{"formula": "C2H2CuN3", "sg": "P-1", "xc": "HSE06", "calculated energy gap [eV]": 3.62}
{"formula": "Ca2Pd2P", "sg": "C2/c", "xc": "r2SCAN", "calculated energy gap [eV]": 0.00}
{"formula": "CsAgPaTe3", "sg": "P21/m", "xc": "HSE06", "calculated energy gap [eV]": 1.48}
{"formula": "CoAu3Al6", "sg": "P3m1", "xc": "r2SCAN", "calculated energy gap [eV]": 0.00}
{"formula": "Nb2CrRu", "sg": "P4/mmm", "xc": "r2SCAN", "calculated energy gap [eV]": 0.00}
{"formula": "HfRu6Al5", "sg": "Immm", "xc": "r2SCAN", "calculated energy gap [eV]": 0.00}
{"formula": "Pb2ZnO2Br2", "sg": "C2/m", "xc": "HSE06", "calculated energy gap [eV]": 3.20}
{"formula": "Rb5AuO2S", "sg": "P4/mmm", "xc": "HSE06", "calculated energy gap [eV]": 2.47}
{"formula": "LiTaCl6", "sg": "P-31m", "xc": "HSE06", "calculated energy gap [eV]": 3.76}
{"formula": "beta-strontium cyanamide", "xc": "r2SCAN", "calculated energy gap [eV]": 3.55}
{"formula": "CaPb3Zr4O12", "sg": "P1", "xc": "r2SCAN", "calculated energy gap [eV]": 3.65}
{"formula": "La2Cu2In3", "sg": "C2/m", "xc": "r2SCAN", "calculated energy gap [eV]": 0.00}
{"formula": "WSeS (tungsten sulfoselenide)", "sg": "P-3m1", "xc": "HSE06", "calculated energy gap [eV]": 1.18, "expt.": "WSeS (P3m1): optical gap 1.84 eV (film, 1 layer, photoluminescence band centre)"}
{"formula": "Nb2CoIr9", "sg": "P4/mmm", "xc": "HSE06", "calculated energy gap [eV]": 0.00}
{"formula": "V7W", "sg": "R-3m", "xc": "r2SCAN", "calculated energy gap [eV]": 0.00}
{"formula": "K3PO4·7H2O", "sg": "P21", "xc": "r2SCAN", "calculated energy gap [eV]": 5.19}
{"formula": "C6H38B2MgN18", "sg": "R-3", "xc": "HSE06", "calculated energy gap [eV]": 6.31}
{"formula": "Cr5Rh6Pt", "sg": "Immm", "xc": "r2SCAN", "calculated energy gap [eV]": 0.00}
{"formula": "ScMg2Ni9", "sg": "R-3m", "xc": "r2SCAN", "calculated energy gap [eV]": 0.00}
{"formula": "SrLaO", "sg": "C2/m", "xc": "HSE06", "calculated energy gap [eV]": 0.00}
{"formula": "Ba3ScZr2O9", "sg": "P-3m1", "xc": "HSE06", "calculated energy gap [eV]": 0.00}
{"formula": "YFe2CmO6", "sg": "Pmc21", "xc": "HSE06", "calculated energy gap [eV]": 3.65}
{"formula": "Sr2DyNbO6", "sg": "P21/c", "xc": "HSE06", "remark": "4f levels left out", "calculated energy gap [eV]": 4.87}
{"formula": "C14H16NiO2P2Se4", "sg": "P-1", "xc": "HSE06", "calculated energy gap [eV]": 2.91}